Simulation summary

With MS2, we obtain for NaCl-type GaN an average volume per atom of 9.5 A^3/atom. In the lab, GaN (P63mc) shows a volume of 11.52 Å³/atom (diffraction).